Simulation summary

ordered Cd$_{0.5}$Hg$_{0.5}$Te [Pmc2$_1$], (1 1 0)-oriented surface, 4.0 Å film by PBEsol => surface energy σ 0.18 J/m^2
Ta$_2$NbIr [Fm-3m], W$_{\mathrm{Nb}}$, 1 in 8 by r²SCAN => DOS near E$_F$ (about ±0.4 eV) 0.474 states/eV per atom
In$_2$GaAs$_3$ [I-4m2], (1 0 0)-oriented surface, 4.2 Å film by PBE => electron affinity 3.87 eV
CuS (copper monosulfide) [P4$_2$/mmc], Al$_{\mathrm{Cu}}$, 1 in 16 by LDA => DOS near E$_F$ (about ±0.4 eV) 0.374 states/eV per atom
NbC [F-43m], (110) surface, 8.5 Å film by PBEsol => average nearest-neighbor distance 2.031 Å, z$_{max}$ − z$_{min}$ of the slab's atomic positions 6.833 Å, smallest interatomic separation 2.007 Å
Bi$_2$Sb$_2$STe$_3$Se$_2$ [Pm] by PET-OMAD-S+D3(BJ) (machine-learned potential) => Hill shear modulus 18.86 GPa, Hill Young's modulus E$_H$ 48.73 GPa, highest Gamma-point phonon wavenumber of the calculated cell 224.9 cm⁻¹, energy of mixing ΔE$_{mix}$ (reference states: Bi$_2$Sb$_2$STe$_5$ and Bi$_2$Sb$_2$SSe$_5$, both in space group Pm) 5.899 meV per atom
KMnFeAs$_2$ [Cmme], (1 1 0)-oriented surface, 4.9 Å film by LDA => work function Φ 3.81 eV
HfO2 [Pca21] by LDA (remark: doubtful: it includes the strain energy of another functional's geometry) => heat of formation -4.01 eV per atom; vs experiment: HfO2 (phase not stated): formation enthalpy -271.1 kcal/mol (298 K)
Au [Fm-3m], (001) surface, 10.2 Å film by optB88-vdW => DOS near E$_F$ (about ±0.2 eV) 0.274 states/eV per atom
Mo$_2$Fe [Fmmm], (0 0 1)-oriented surface, 19.3 Å film by PBE (remark: doubtful) => DOS near E$_F$ (about ±0.2 eV) 0.857 states/eV per atom, max. atomic spin moment m$_s$ 2.247 μ_B
WZrSi$_2$ [Pmc2$_1$], (0 1 0)-oriented surface, 5.0 Å film by r2SCAN+SOC => work function Φ 4.06 eV
Ba$_3$Zn$_3$P$_2$TeO$_{14}$ [P321] by PBE+D3 => heat of formation -2.18 eV per atom
Sr2AgAuBi2 [P-6m2], (11-20) surface, 9.8 Å film by PBE+D4 => electron affinity 3.56 eV
CoNi [Pmmn], (001) surface, 8.5 Å film by MACE-MPA-0 (machine-learned potential) => surface energy σ 3.20 J/m^2
CuInF4 [Cmmm] by BLYP => net magnetic moment μ 0.03 μB per atom
CdSiN$_2$ [R3m], S$_{\mathrm{N}}$ (4-fold site), 1 in 14 by PBE => a-axis lattice constant 3.218 Å, c 17.59 Å, mean shortest interatomic distance from the doping site 2.106 Å, ΔV$_{atom}$/V$_{atom}$ 4.777 %
ordered Si$_{0.5}$Ge$_{0.25}$Sn$_{0.25}$ [Pmm2], V$_{\mathrm{Sn}}^{×}$, under +2% of biaxial strain in the (001) plane ({001} on the underlying tetragonal axes), 32-atom cell, from the pure elements by revTPSS (remark: doubtful: it includes the strain energy of another functional's geometry) => defect formation energy 2.23 eV
L10 AuCu [P4/mmm] by PBE => heat of formation -0.06 eV per atom; vs experiment: formation enthalpy -18 kJ/mol (at 320 K, by liquid tin solution calorimetry)
SnSi$_2$Ge$_3$ [P3m1] by PBEsol => bulk modulus B$_0$ 68 GPa
ordered Cd$_{0.2}$Zn$_{0.8}$O [Cm] by PBE => a-axis lattice constant 11.07 Å, lattice parameter b 3.322 Å, c 8.193 Å, density 5.746 g/cm3, average nearest-neighbor distance 2.018 Å, lattice angle β of the conventional cell 119.5 degrees
In$_3$PAsSb [Cm] by PET-MAD-S 1.6 (machine-learned potential) => Hill shear modulus 24.17 GPa, Hill Young's modulus E$_H$ 63.04 GPa, ν (Hill average) 0.304, empirically estimated Vickers hardness 3.649 GPa, v$_L$ (polycrystal) 3.996 km/s, S-wave velocity of the polycrystalline material 2.119 km/s
Pb$_3$ZrSn$_2$O$_9$ [Cm] by r²SCAN (remark: doubtful: it includes the strain energy of another functional's geometry) => heat of formation -2.06 eV per atom
HfTi$_2$N$_3$ [P2/m] by PBEsol (remark: doubtful: it includes the strain energy of another functional's geometry) => heat of formation -1.92 eV per atom
rhombohedral BiFeO3 [R3c], Mn substituting for Fe, 1 in 6 by vdW-DF-cx => total magnetic moment per cell 1 μ_B, max. atomic spin moment m$_s$ 3.748 μ_B